compound	symmetry	system	theory	remark	result	experimental value
SnMoS4	Cm	+0.8% uniaxial strain along [010]	PBE+D3(BJ)	-	longest distance from Mo to its first shell of neighbours 2.455 Å; mean transverse strain -0.181 %	-
YSc<sub>2</sub>InN<sub>4</sub>	P4mm, No. 99	pressure: 5 GPa	GGA-PBE	-	change in volume -2.782 %	-
SnGeSi<sub>2</sub>O<sub>8</sub>	Pmmm, No. 47	-	GGA-PBEsol	-	lattice constant a 2.867 Å; lattice constant b 6.264 Å; lattice constant c 6.274 Å; density 5.533 g/cm³; mean distance to the nearest neighbour 1.840 Å; shortest distance from O to its first shell of neighbours 1.804 Å	-
Mo<sub>2</sub>N	R-3m, No. 166	-	r²SCAN	-	density of states within about 0.2 eV of the Fermi level 0.541 states/eV per atom; mean Fermi velocity 4.068 10⁵ m/s	-
SnSi3C4	P-43m	-1.6% uniaxial strain along [111]	r²SCAN	-	volume 11.4 Å³ per atom	-
KLaSn<sub>2</sub>O<sub>6</sub>	P4/mmm, No. 123	-	r²SCAN	doubtful	hole mass (harmonic mean over directions) 2.028 m_e	-
AlBAs<sub>2</sub>	I2<sub>1</sub>2<sub>1</sub>2<sub>1</sub>, No. 24	-	MACE-MPA-0 (machine-learned potential)	-	volume 18.5 Å³ per atom	-
InAlS<sub>3</sub>	Cm, No. 8	under uniaxial strain of -1% in the [010] direction	revPBE+D3(BJ)	-	volume 19.7 Å³ per atom	-
Sb4S3Te3	P2/m	-	r²SCAN+D3(BJ)	-	calculated band gap 0.00 eV	-
GeSSe	P3m1	-	PBE+D3(BJ)	-	shear modulus (Hill average) 22.39 GPa; Young's modulus (Hill average) 56.49 GPa; elastic constant C11 127.7 GPa; elastic constant C12 42.59 GPa; elastic constant C13 16.06 GPa; elastic constant C33 33.93 GPa	-
LaCrGe3	P63/mmc	+1.5% uniaxial strain along [11-20]	GGA-PBEsol	-	density of states within about 0.2 eV of the Fermi level 0.385 states/eV per atom; spin polarisation near the Fermi level -40.21 %; largest spin moment on one atom 1.490 μB	unstrained LaCrGe3 (hexagonal perovskite, P63/mmc): ordered moment = 1.4 μB (for Cr, 5 K, neutron powder diffraction)
TiZr<sub>2</sub>TaSe<sub>8</sub>	C2/m, No. 12	-0.75% equibiaxial strain in (100)	GFN1-xTB (tight binding)	doubtful: it relaxed to a cell whose proportions differ from the given one's by over 8%	density of states within about 0.4 eV of the Fermi level 0.710 states/eV per atom; energy relative to the unstrained cell 0.632 meV/atom; mean in-plane stress, positive in tension -0.752 GPa	-
ZrSeTe	-	2D sheet, same cell size and shape as TiSeTe	GGA-PBEsol	doubtful	work function 4.65 eV	-
trigonal CsFeMo2O8	P-3m1, No. 164	-	SCAN	-	magnetic moment 0.42 μB per atom	-
Pb<sub>5</sub>C<sub>2</sub>Ge<sub>3</sub>	I-4m2, No. 119	-	PET-OMAD-S (machine-learned potential)	-	bulk modulus 53 GPa	-
VNbO4	Cmmm	-0.8% biaxial strain in the (001) plane	GGA-PBEsol	-	density of states within about 0.2 eV of the Fermi level 0.606 states/eV per atom; spin polarisation near the Fermi level 84.29 %; largest spin moment on one atom 1.502 μB; energy relative to the unstrained cell 1.957 meV/atom; mean in-plane stress, positive in tension -2.965 GPa	-
Ge<sub>2</sub>BiGaSe<sub>5</sub>	P3m1, No. 156	-	rev-vdW-DF2	-	density of states within about 0.2 eV of the Fermi level 0.342 states/eV per atom	-
Ga<sub>3</sub>AlP<sub>2</sub>Sb<sub>2</sub>	P3m1, No. 156	-	PET-MAD-S 1.6 (machine-learned potential)	without LO-TO splitting	highest zone-center phonon 427 cm⁻¹	-
Mo7RuN8	P-3m1	-	PET-OMAD-S (machine-learned potential)	-	volume 9.8 Å³ per atom	-
TiGeO<sub>4</sub>	P6<sub>3</sub>mc, No. 186	-	SCAN	doubtful: it includes the strain energy of another functional's geometry	formation energy -2.50 eV per atom	-
SnZnSeTe	Pm, No. 6	-	GGA-PBE	-	formation energy -0.34 eV per atom	-
Mg<sub>3</sub>Cu<sub>5</sub>	C222, No. 21	under uniaxial strain of +2% in the [001] direction	EAM (force field)	doubtful: it relaxed to a cell whose proportions differ from the given one's by over 8%	volume 16.1 Å³ per atom	-
TaOs<sub>2</sub>Al	Fm-3m, No. 225	-	LDA	-	lowest optical phonon at the zone centre (negative if imaginary) 163.6 cm⁻¹	-
Cd<sub>3</sub>HgSe<sub>2</sub>Te<sub>2</sub>	Pmm2, No. 25	-	SCAN	doubtful: it includes the strain energy of another functional's geometry	formation energy -0.46 eV per atom	-
RuPtGeSi	P2<sub>1</sub>, No. 4	+3% equibiaxial strain in (010)	GGA-PBE	-	energy relative to the unstrained cell 16.30 meV/atom; mean in-plane stress, positive in tension 5.662 GPa	-
BP	-	sheet	GGA-PBE	-	electron affinity 4.23 eV	-
B2 NiAl	Pm-3m, No. 221	-	RPBE	-	density of states within about 0.2 eV of the Fermi level 0.430 states/eV per atom	-
MnFePt<sub>6</sub>	P4/mmm, No. 123	-0.8% equibiaxial strain in (100)	GGA-PBEsol	-	volume 14.3 Å³ per atom	-
Al<sub>2</sub>AsP	R3m, No. 160	-	PBEsol0	-	calculated smallest direct gap 3.659 eV	-
HfZr<sub>2</sub>VS<sub>8</sub>	P-4m2, No. 115	-	GGA-PBE	-	density 4.676 g/cm³; mean distance to the nearest neighbour 2.524 Å; lattice constant a 4.342 Å; lattice constant c 12.59 Å; mean distance from the V site to its 4 nearest neighbours 2.478 Å	-
TaNbN2	Imm2	-	GGA-PBE	-	electron effective mass 0.47 electron masses	-
WTiO<sub>4</sub>	Cmmm, No. 65	under uniaxial strain of -3% in the [100] direction	PET-OMAD-S (machine-learned potential)	-	energy relative to the unstrained cell 14.80 meV/atom; uniaxial stress, positive in tension -15.10 GPa	-